compound; space group; case; method; computed E_gap [eV]; expt.
Ga3AlBAs5; R3m, no. 160; -; HISS; 1.05; -
LaYO3; P3m1, no. 156; -1.5% (0001) biaxial strain; sX-LDA; 5.36; -
AgC2N3; Pnma; -; vdW-DF2; 3.69; -
Mg3TaNb2N6; C2/m, no. 12; -; r2SCAN+SOC; 0.00; -
LuSbO4; I41/a, no. 88; -; HISS; 5.59; -
Zn9Li; P4/mmm, no. 123; -; DFT-r2SCAN; 0.00; -
ordered Sn0.125Ge0.875; P-4m2, no. 115; -; DFT-HSE06; 0.24; Sn0.125Ge0.875 (alloy, Fd-3m): band gap = 0.44 eV (film, 295 K, micro-photoluminescence peak of the direct band-edge emission)
hexagonal CdSe; -; +1% (10-10) biaxial strain; DFT-HSE06; 1.45; unstrained CdSe (P63mc): band gap = 1.7 eV (300 K)
Bi2OS2; P4/nmm; +1% biaxial strain in the (001) plane; DSH+SOC; 0.61; unstrained Bi2OS2 (tetragonal layered, CeOBiS2 type, P4/nmm): band gap = 0.99 eV (powder, diffuse reflectance)
PtGaAgZn; P4mm, no. 99; -; vdW-DF3-opt2; 0.00; -
Ti3RuCN3; P4mm, no. 99; -; DFT-PBEsol; 0.00; -
Cd2Y; Fd-3m, no. 227; -; DFT-HSE06; 0.00; -